Computed values

r2SCAN+rVV10 gives tetragonal CsOs<sub>2</sub>P<sub>2</sub>(001) surface (I4/mmm) (different surface termination) a γ<sub>surf</sub> of 0.78 J/m2. Experiment gives CdGa2S4 (I-4) a volume of 22.37 Å³/atom (diffraction). DFT (PBEsol) predicts that defect chalcopyrite CdGa2S4 (I-4) has an atomic volume of 22.2 Å^3/atom. DFT (r2SCAN) gives triclinic GaAlSiO<sub>5</sub> (P-1) a theoretical density of 4.42 g/cc, an E<sub>hull</sub> (compound itself excluded from the hull) of 13 meV/atom and a cohesion energy of 5.97 eV per atom. DFT (r2SCAN) gives P on S's site in NaLuS2 (R-3m) an emission FWHM at room temperature of 0.42 eV and a defect electron-phonon coupling strength (Huang-Rhys S) of 20.6. r2SCAN+rVV10 gives hexagonal platinum monoboride(11-21) surface (P-6m2) a γ<sub>surf</sub> of 0.49 J/m2. r2SCAN-D4 predicts that Zn MOF-74 with Mg on 1 of six sites and H on its rings has a PH<sub>3</sub> binding energy (BE) of 69.0 kJ/mol, a CO<sub>2</sub> binding energy (BE) of 51.7 kJ/mol, a largest cavity diameter of 11.5 Å and a maximum free sphere diameter D<sub>f</sub> of 11 Å. DFT (r2SCAN) predicts that tetragonal Ru<sub>3</sub>ZnGaAl<sub>3</sub> (P4mm) has a calculated energy gap of 0.00 eV. DFT (r2SCAN) gives Cr2Fe3GaGe (Cmmm) a theoretical density of 7.50 g/cc, a cohesion energy of 3.94 eV per atom and a total density of states (TDOS) at E<sub>F</sub> of 0.515 per eV per atom. Our DFT code (PBE) predicts that the (110) InP substrate covered with 1 atomic planes of MgS followed by Ca has an electron Schottky barrier of 0.128 eV, a log10 of the mid-gap state density of 13.85 per eV and cm² and a work of separation (WoS) of 1.08 J/m2. r2SCAN+rVV10 gives RhTeCl (Pmmn) a magnetic moment of 0.00 μ_B/atom. VASP (RPBE) gives Os(0001), 400 °C, 100 Pa (remark: counted from water less hydrogen) a ΔE_O of 0.07 eV. In experiments on Tl3AsS4 (Pnma), the volume is 27.39 Å³/atom (diffraction). r2SCAN+rVV10 gives Tl3AsS4 (I-43m) an atomic volume of 27.3 Å^3/atom.